Calculated properties

- tetragonal FeO [P4₂/mmc, tetragonal]: r2SCAN+U maximum atomic magnetic moment μ_max 3.46 μB, saturation magnetic polarisation J_s 0.00 T, E(lowest non-FM order) − E(FM) -122 meV per magnetic atom [measured: FeO (Fm-3m): ordered moment 4.03 μB (for Fe, for the composition Fe₀.₉₉O, at 8 K, by neutron diffraction, on a powder)]
- monoclinic Ir₂SiO₇ [P2, monoclinic]: r2SCAN+rVV10 maximum atomic magnetic moment μ_max 0.26 μB, saturation magnetic polarisation J_s 0.00 T, unsigned degree of spin polarisation at E_F 8 %, E(lowest non-FM order) − E(FM) -12 meV per magnetic atom